First-principles data

crystal; symmetry; case; observed; method; atomic volume [Å3/atom]
zirconium palladium antimonide (Zr2PdSb3); P-4m2, no. 115; -; -; optB88-vdW; 22.8
In2Al2As3Bi; R3m, no. 160; -; -; DFT-PBEsol; 27.5
NiAs-type SnIr; P6_3/mmc, no. 194; at 3 GPa; SnIr (P63/mmc) at ambient pressure: volume 19.05 Å³/atom (diffraction); DFT-HSE06; 18.9
lead germanide (PbGe2); Imm2, no. 44; -; -; DFT-r2SCAN; 28.6
barium strontium telluride (BaSrTe2); P4/mmm, no. 123; -; -; WC; 39.3
NbRuMo; P3m1; -; -; MS-PBEl; 15.6
Pb3ZnSTe2Se; Pm; -; -; DFT-PBEsol; 29.6
WVSe2Te2; P-6m2, no. 187; -; -; rVV10; 23.8
La2CoSn; R3m; -1.6% biaxial strain in the (11-20) plane; -; DFT-r2SCAN; 25.1
tantalum niobium nitride (Ta2NbN3); P-62c, no. 190; -; -; r2SCAN-L; 11.5
2H delafossite AlCuO2; -; at 12 GPa; AlCuO2 (P63/mmc) at ambient pressure: volume 9.99 Å³/atom (diffraction); PET-MAD-S 1.6 (machine-learned potential); 9.3
AgCuGeS2Te; Cm, no. 8; +1.5% biaxial strain in the (010) plane; -; DFT-PBEsol; 22.6
sodium palladium hydride (Na2PdH6); Fm-3m, no. 225; +3% uniaxial strain along [001]; -; DFT-PBEsol; 10.7
double perovskite YBa2SbO6; -; -; -; PET-OMAD-S (machine-learned potential); 14.9
TlInBi2S4; R-3m; 1 + 1 superlattice; -; mBEEF; 27.2
barium titanium rhodium phosphide (BaTiRhP2); F222, no. 22; -; -; DFT-PBEsol; 20.0
In6BP4As3; R3m, no. 160; -; -; r2SCAN+rVV10; 24.6
sodium copper sulfide (NaCuS); P6_3/mmc, no. 194; -; -; PET-OMat-S (machine-learned potential); 18.3
Co-Cu-In compound CoCu2In2; P3m1, no. 156; at 16 GPa; -; mBEEF; 14.5
Mg2CdSnTe4; P2/m; -; -; DFT-PBEsol; 27.5
titanium molybdenum selenide (TiMo2Se6); P3m1, no. 156; -; -; rVV10; 21.7
lutetium zirconium nitride (LuZr3N4); Cmmm, no. 65; -; -; MACE-MPA-0 (machine-learned potential); 12.3
Zr3BN; R-3; -; -; HISS; 15.5
barium nickel phosphide (BaNi2P4); Immm, no. 71; -; -; AM05; 17.1